DFT (LDA) gives CdZn3O4 (Amm2) (remark: doubtful: it includes the strain energy of another functional's geometry) an E<sub>form</sub> of -1.50 eV atom⁻¹.
optB88-vdW predicts that Ta<sub>3</sub>Nb<sub>2</sub>C<sub>5</sub> (Cm, No. 8) (+0.5% uniaxial strain parallel to [001]) has a density of states within about 0.2 eV of the Fermi energy of 0.797 states/eV per atom.
DFT-PBEsol predicts that LaAlO3 (I4/mcm) (+2% uniaxial strain along [001], other dimensions held) has a calculated minimum direct band gap of 3.410 eV. In the lab, unstrained LaAlO3 (R-3c) shows a band gap of 5.6 eV (single crystal, optical measurement).
DFT-PBEsol gives Ba<sub>3</sub>ZrSn<sub>2</sub>O<sub>9</sub> (P4/mmm, No. 123) (at 8 GPa) a V/N of 13.7 A^3/atom.
DFT-r2SCAN gives YSc2Al2N5 (R-3m) a V/N of 10.8 A^3/atom.
DFT-PBE gives PdNiSi<sub>2</sub> (Pmm2, No. 25) (-0.75% uniaxial strain parallel to [001]) (remark: doubtful) a density of states within about 0.4 eV of the Fermi energy of 0.291 states/eV per atom, a strain energy E<sub>s</sub> of 0.477 meV/atom and a uniaxial stress σ (positive in tension) of -1.736 GPa.
DFT-PBEsol predicts that FePtNi<sub>2</sub> (P2/m, No. 10) has a V/N of 12.0 A^3/atom.
PET-OMAD-S+D3(BJ) (machine-learned potential) predicts that cubic SrTiO3 (Pm-3m) has a G<sub>VRH</sub> of 119.7 GPa, an E<sub>VRH</sub> of 295.3 GPa, a single-crystal elastic constant C11 of 355.8 GPa, a single-crystal elastic constant C12 of 99.72 GPa and a single-crystal elastic constant C44 of 114.4 GPa. In the lab, it shows a shear modulus of 117 GPa (perovskite, isotropic aggregate value), a Young's modulus of 285 GPa, a C11 of 316 GPa (cubic perovskite), a C12 of 102 GPa (cubic perovskite, single crystal, 300 K, resonant ultrasound spectroscopy) and a C44 of 121.5 GPa (single crystal, 300 K).
DFT (LDA) gives a freestanding sheet of Pb<sub>2</sub>SnGeS<sub>4</sub> (remark: doubtful) an electron affinity χ of 2.97 eV.
DFT-HSE06 predicts that ScPb<sub>2</sub>BiO<sub>6</sub> (P4/mmm, No. 123) (cell parameters taken from ScPb<sub>2</sub>NbO<sub>6</sub>) has a calculated minimum direct band gap of 1.436 eV.
PET-MAD-S 1.6 (machine-learned potential) gives In<sub>2</sub>GaPSb<sub>2</sub> (C2/m, No. 12) a min. optical phonon freq. at Γ (imag. as negative) of -162.3 1/cm.
DFT-r2SCAN gives Li<sub>2</sub>Ni<sub>2</sub>B<sub>2</sub>O<sub>7</sub> (P-31c, No. 163) a net magnetization of 0.00 μB per atom.
LDA (VWN) predicts that HfSnS4 (P-3m1) has an electron effective mass of 0.43 mₑ.
HSE06@PBE gives Hf<sub>2</sub>GeSiO<sub>8</sub> (I-4, No. 82) a calculated bandgap of 6.57 eV.
PW91 predicts that zincblende SnGe has a bulk modulus of 46 GPa.
GFN1-xTB (tight binding) predicts that SnPb<sub>3</sub>Se<sub>4</sub> (Pm-3m, No. 221) has a V/N of 25.0 A^3/atom.
MACE-MPA-0 (machine-learned potential) predicts that In<sub>2</sub>GeHfO<sub>7</sub> (Cm, No. 8) has a V/N of 14.6 A^3/atom.
PBE+D3(BJ) gives a freestanding sheet of Bi<sub>2</sub>S<sub>3</sub> an E<sub>form</sub> of -0.42 eV atom⁻¹.
PBE+D3(BJ) gives NbTi<sub>2</sub>MoS<sub>8</sub> (P-6m2, No. 187) (-0.8% uniaxial strain parallel to [11-20]) a V/N of 18.0 A^3/atom.
DFT-PBEsol gives hexagonal CdTe (P6<sub>3</sub>mc, No. 186) ([1-100] axis strained by +1.5%, remaining dimensions unchanged) a min. optical phonon freq. at Γ (imag. as negative) of 28.40 1/cm.
r2SCAN+rVV10 gives W<sub>2</sub>MoReS<sub>8</sub> (P3m1, No. 156) a density of states within about 0.4 eV of the Fermi energy of 0.237 states/eV per atom.
DFT-r2SCAN predicts that NiZnSe<sub>2</sub> (R-3m, No. 166) has a V/N of 16.9 A^3/atom.
DFT-PBEsol predicts that BaPbZr2O6 (Fm-3m) has an E<sub>form</sub> of -2.93 eV atom⁻¹.
DFT-PBE predicts that marcasite-type FeSe<sub>2</sub> (+1% equibiaxial strain in (010)) has a calculated bandgap of 0.36 eV. Experimentally, unstrained FeSe2 (orthorhombic, Pnnm) has a band gap of 1.0 eV.